- TiVO4 (I-4m2): revTPSS net magnetic moment 0.17 μB per atom
- Pt2Ga (P-62m): r2SCAN density of states within about 0.2 eV of the Fermi level 0.452 states/eV per atom
- AgAsSe2 (R-3m): PBEsol lattice constant a 3.868 Å, lattice constant c 19.05 Å, density 6.874 g/cm³, mean distance to the nearest neighbour 2.727 Å [experiment: a = 3.915, c = 20.376 Å (diffraction)]
- NaBiZr2O6 (R3): HSE06 calculated band gap 4.44 eV
- GaZnInO4 (R3m), on the lattice of GaCdInO4: PBEsol (remark: without LO-TO splitting) highest zone-center phonon frequency 534 cm⁻¹
- Mo4S7Se (P3m1), at p = 2 GPa: PBE+D3(BJ) change in volume -3.325 %
- Zr2HfSiO8 (I-4m2): HSE06 calculated smallest direct gap 5.996 eV
- FeGe2 (Fmmm), at p = 10 GPa: PBEsol volume 13.0 Å³ per atom
- Y2Ga2AlInN6 (P1): PET-OMAD-S (machine-learned potential) volume 13.6 Å³ per atom
- SnPbSeTe (R3m), -1.2% [0001] uniaxial strain: rev-vdW-DF2 mean transverse strain 0.414 %
- rhombohedral perovskite RbGeI3: LDA lowest optical phonon at the zone centre (negative if imaginary) 22.83 cm⁻¹
- SmSI-type HfNCl, +2.4% biaxial strain in (0001), no Poisson relaxation: PBE+D3(BJ) lowest optical phonon at the zone centre (negative if imaginary) 106.2 cm⁻¹, mean electronic relative permittivity 4.992